First-principles data

monoclinic Zr2HfTiSi4 in P21, no. 4, superlattice, 2/2 stacking | PET-MAD-S 1.6 (machine-learned potential) | V/N 16.8 Å3/atom
CoNiGa2 in P4/mmm, 3 + 3 superlattice | CHGNet 0.3.0 (machine-learned potential) | V/N 12.1 Å3/atom
orthorhombic Y3PSbAs in Pmmn, no. 59, superlattice, 2/2 stacking | r²SCAN | V/N 25.8 Å3/atom
hexagonal Hf2Ru2SiGe in P-6m2, no. 187, superlattice, 1/1 stacking | PBEsol | V/N 16.0 Å3/atom
tetragonal CaLaTeSe in P4mm, no. 99, superlattice, 4/4 stacking | HSE12 | V/N 30.3 Å3/atom
tetragonal Mo6MgCd in P-4m2, no. 115, superlattice, 2/2 stacking | PBEsol | V/N 15.7 Å3/atom
tetragonal CsRbCd2Sb2 in P4mm, no. 99 | optB88-vdW | V/N 36.8 Å3/atom
monoclinic KAuCl4 (potassium gold(III) chloride) in C2/c, no. 15 | PBEsol | V/N 27.4 Å3/atom; vs lab value: KAuCl4 (P21/c): volume = 27.61 Å³/atom (diffraction)
monoclinic HfZrInN in P2/m, no. 10, superlattice, 1/1 stacking | MACE-MPA-0 (machine-learned potential) | V/N 17.2 Å3/atom
orthorhombic Ti4PdCu in Cmmm, no. 65 | PBEsol | V/N 15.3 Å3/atom
monoclinic HfZrCdC in C2/m, no. 12, superlattice, 2/2 stacking | PET-OMat-S (machine-learned potential) | V/N 17.5 Å3/atom
tetragonal Cr8InGa in P4/m, no. 83, superlattice, 1/1 stacking | PET-OMat-S (machine-learned potential) (remark: not the ground state) | V/N 12.7 Å3/atom